First-principles data

Calculations on B4 Fe2 W1 in Immm with PBE yield a theoretical VBM–CBM gap of 0.00 eV. Calculations on Mn3 Ni1 O7 Si1 in P6₃ with r2SCAN yield a total magnetic moment per atom of 1.25 μ_B/atom. Calculations on rhombohedral bismuth ferrite (+3% biaxial strain in the (0001) plane, other dimensions held) with PBE+U yield a total magnetic moment per atom of 0.00 μ_B/atom. As measured, BiFeO3 (perovskite) has a saturation moment per atom of 0.01 μB (in a saturating field, 5 K, weak ferromagnetism of canted antiferromagnet, epitaxial film, SQUID magnetometry). With MACE-MPA-0 (machine-learned potential), we obtain for Ba1 Ni8 Sn2 Zr1 in Cmmm a lowest optical phonon frequency at Γ (imaginary shown as negative) of -43.50 cm-1. With PET-MAD-S 1.6+D3(BJ) (machine-learned potential), we obtain for Bi1 F1 Te1 in P6₃mc (remark: without LO-TO splitting) a highest optical phonon frequency at Γ of 212 cm-1. Calculations on In3Ga5P8 in Pm with PET-OMat-S (machine-learned potential) yield a mean atomic volume of 22.8 A^3/atom. Calculations on germanium carbide in Cm (+2.4% uniaxial strain along [010]) with GFN1-xTB (tight binding) yield a mean density of states in a window of roughly ±0.2 eV centred on E_F of 0.178 states/eV per atom, a strain energy per atom of 5.538 meV atom⁻¹ and a longitudinal stress in uniaxial tension (+) or compression (−) of 5.464 GPa. Calculations on Al2 As5 Ga1 In2 in R3m (-3% biaxial strain in the (11-20) plane, other dimensions held) with PBE+D3(BJ) yield a strain energy per atom of 22.98 meV atom⁻¹ and a mean in-plane normal stress in the tension-positive convention of -5.174 GPa. Calculations on Co1 Ni1 Pd2 in P3m1 with PBEsol yield a crystallographic density D_x of 10.75 g cm⁻³, an average nearest-neighbor distance of 2.496 Å, a cell length a of 2.649 Å, a lattice parameter c of 8.399 Å and a mean distance d_avg of the 12 nearest atoms from the Pd site of 2.676 Å. Calculations on a sheet of Ga2Te2ClI (+0.75% biaxial strain in its plane) with PET-MAD-S 1.6 (machine-learned potential) yield a strain energy per atom of 0.647 meV atom⁻¹ and a mean normal membrane stress (tension positive) of 0.333 N/m. With PBE, we obtain for antifluorite magnesium plumbide (+1.5% biaxial strain in the (001) plane) (remark: doubtful: the k-mesh, or the interpolation on it, may be too coarse) a mean density of states in a window of roughly ±0.2 eV centred on E_F of 0.126 states/eV per atom. With PET-MAD-S 1.6 (machine-learned potential), we obtain for trigonal selenium an elastic stiffness constant C44 of 7.28 GPa and an isotropic Poisson ratio (VRH) of 0.250. In experiments on Se (P3121), the C44 is 18.3 GPa (at room temperature, on a single crystal) and the Poisson's ratio is 0.27 (trigonal, isotropic value calculated from elastic data).